{"formula": "B1 MgS", "xc": "LDA", "V/N [Å³/atom]": 17.1, "experiment": "volume = 17.61 Å³/atom (diffraction)"}
{"formula": "tetragonal KMgAgTe2", "sg": "I-4m2, #119", "xc": "r²SCAN", "V/N [Å³/atom]": 31.1}
{"formula": "orthorhombic ordered Sn0.5Ge0.25Si0.25", "sg": "Pmm2, #25", "case": "+1.5% biaxial strain in the (001) plane", "xc": "AM05", "V/N [Å³/atom]": 28.4}
{"formula": "orthorhombic Sc2InYN4", "sg": "Cmmm, #65", "xc": "r²SCAN", "V/N [Å³/atom]": 12.6}
{"formula": "monoclinic WPt5", "sg": "P2/m, #10", "xc": "HSEsol", "V/N [Å³/atom]": 14.9}
{"formula": "rhombohedral BaPtZnIn", "sg": "R3m, #160", "case": "-0.75% uniaxial strain along [0001]", "xc": "PBEsol", "V/N [Å³/atom]": 25.7}
{"formula": "Ba2SrTeS2", "sg": "Cm", "xc": "PET-OMat-S (machine-learned potential)", "V/N [Å³/atom]": 35.1}
{"formula": "SrAgBi", "sg": "I41md", "case": "at 2 GPa", "xc": "r²SCAN", "V/N [Å³/atom]": 30.2, "experiment": "SrAgBi (P63/mmc) at ambient pressure: volume = 29.10 Å³/atom (diffraction)"}